With HSE06+D3, we obtain for HfZrSe6 (space group Pm) a net moment of 0.00 μB per atom. With PBEsol, we obtain for CCd₆SnTa₂ (space group R3̄m) (wavelength: 532, thickness: 10) a yellowness b* of 2, a chroma C* of 4, a share of sunlight that a flat surface absorbs of 20 %, a transmittance of daylight through a film 10 nm thick of 16 %, a width of the hyperbolic range of photon energy of 0.00 eV and a contrast of the reflectance between polarisations at 532 nm of 2 points. With r²SCAN, we obtain for NaScTi2O6 (space group P21/m) an energy of formation of -3.26 eV per atom. Calculations on HNiPSc (space group P6̄m2) with r²SCAN yield a theoretical band gap of 0.00 eV. Calculations on demicheleite-(I) (BiSI) (space group Pnma) with r2SCAN+D4 yield an energy of formation of -0.50 eV per atom. As measured, BiSI (Pnma) has a formation enthalpy of -116.3 kJ/mol (powder, 298 K, decomposition pressure measurements). Calculations on S₅SnSr₄ (space group I4/m) with r2SCAN+rVV10 yield a theoretical band gap of 1.91 eV. Calculations on Li2ZnMo2N4 (space group P63mc) with r²SCAN yield an energy of formation of -0.63 eV per atom. Calculations on Ge5H2I2 (space group P-3m1) with G₀W₀@r2SCAN (with r2SCAN's spin-orbit coupling added) yield a theoretical least direct gap by G0W0 with spin-orbit coupling of 1.29 eV and a theoretical excess of the least direct gap over the band gap by G0W0 with spin-orbit coupling of 0.00 eV. Calculations on Li₂N₆Nb₃Ti (space group Pmm2) with r²SCAN yield a volume of 9.9 Å³ per atom. Calculations on KGaCr2O8 (space group C2/m) with G₀W₀@r2SCAN (with r2SCAN's spin-orbit coupling added) yield a theoretical least direct gap by G0W0 with spin-orbit coupling of 4.74 eV and a theoretical excess of the least direct gap over the band gap by G0W0 with spin-orbit coupling of 0.13 eV. With r2SCAN+rVV10, we obtain for BiPbTbTh (space group F4̄3m) a density of 11.38 g/cm³, an energy above competing phases of 300 meV/atom and a states at Fermi level of 1.05 per eV per atom. Calculations on Y7In3C2 (space group Cmmm) with r²SCAN yield a share of sunlight that a flat surface absorbs of 52 %, a plasmonic quality −ε1/ε2 at 633 nm of 0.00, a reflectance at 633 nm of 50 %, a transmittance of daylight through a film 10 nm thick of 23 %, a contrast of the reflectance between polarisations at 633 nm of 8 points and a mean ε2 of the transitions between bands from 800 to 2500 nm of 16.3.